First-principles data

Calculations on Cr₂O₅Ti in No. 15 with r2SCAN+U yield an average volume per atom of 10.2 Å^3/atom.
Calculations on AgC₂O₆Sc in No. 176 with r2SCAN yield a density of 3.90 g/cm³, a signed distance to the hull of all other phases (positive above) of 8 meV atom⁻¹ and a cohesive energy per atom of 5.80 eV per atom.
With an estimate of Ce³⁺'s light (r2SCAN+U ΔSCF and a learned potential's force constants, scaled to measurement), we obtain for BaSr2SiO5 in I4/mcm an estimated Ce³⁺ 5d→4f emission energy of 2.44 eV.
Calculations on Ni5InS2 in I4/mmm with r2SCAN (remark: the magnetic order is undecided) yield a max. atomic moment of 0.28 Bohr magnetons, a μ_0M of 0.00 T, an unsigned degree of spin polarisation at E_F of 0.00 % and a ferromagnetic stabilization energy relative to the lowest competing magnetic order of -1 meV per magnetic atom.
With r2SCAN, we obtain for Na2GeSeS2 in Cmc21 a magnetic moment per atom of 0.00 μB/atom.
Calculations on Lu6PdGe2Si8 in Pmm2 (pH: 7) with a Pourbaix diagram (r2SCAN, with tabulated energies of ions and oxides) yield a thermodynamic driving force for aqueous decomposition at pH 7 and a potential of 0 V of 3.46 eV per atom, a mole fraction of constituent elements other than O and H leached or evolved as gas at 0 V, pH 7 of 91 % and a volume of oxygen-bearing solid decomposition products relative to the original volume at 0 V and pH 7 of 0.0.
With r2SCAN, we obtain for GaMnRh₂RuSi in No. 156 a max. atomic moment of 3.81 Bohr magnetons, a μ_0M of 0.00 T, an unsigned degree of spin polarisation at E_F of 0.00 % and a ferromagnetic stabilization energy relative to the lowest competing magnetic order of -9 meV per magnetic atom.
Calculations on the (010) surface of NiWO4 in P2/c (slab: large) with the study of adsorption in HSE06 (starting from r2SCAN's structures) yield an adsorption energy E_ads of OH calculated with the HSE06 hybrid functional of 2.11 eV.
Calculations on PtSbSr in No. 187 with r2SCAN+rVV10 yield a magnetic moment per atom of 0.00 μB/atom.
With HSE06, we obtain for BeSe₄Zn₃ in No. 215 a theoretical min. direct gap of 3.05 eV.
Calculations on interstitial H in B2 iron rhodium in No. 221 with r2SCAN yield a binding energy of a single interstitial H atom of -0.61 eV, a partial atomic volume of a single added H atom of 2.8 Å3, a net spin moment change of the simulation cell after inserting one hydrogen atom of -0.82 Bohr magnetons and a net magnetic moment reduction caused by one added H atom of 0.82 Bohr magnetons.
With RPBE, we obtain for SrZn₁₂ in No. 226 (compare: mixture) a volume V from the Hammer–Hansen–Nørskov functional (RPBE) of 17.81 Å^3/atom and a RPBE formation energy of -0.170 eV per atom.
With r2SCAN, we obtain for the (202̄3) surface of C₂MoTa in No. 194 a surface energy of 2.69 J/m2.
Calculations on Bi12Te17 in C2/m with r2SCAN+rVV10 yield a K_0 of 12 GPa.
Calculations on Al₂Au₂Fe in No. 139 with r2SCAN yield a density of 11.50 g/cm³, a signed distance to the hull of all other phases (positive above) of 44 meV atom⁻¹, a cohesive energy per atom of 4.03 eV per atom and an electronic DOS g(E_F) of 0.24 per eV per atom.
With r2SCAN, we obtain for the (101) surface of Cu2BeSnS4 in I-4 (remark: may be polar) a surface energy of 0.59 J/m2.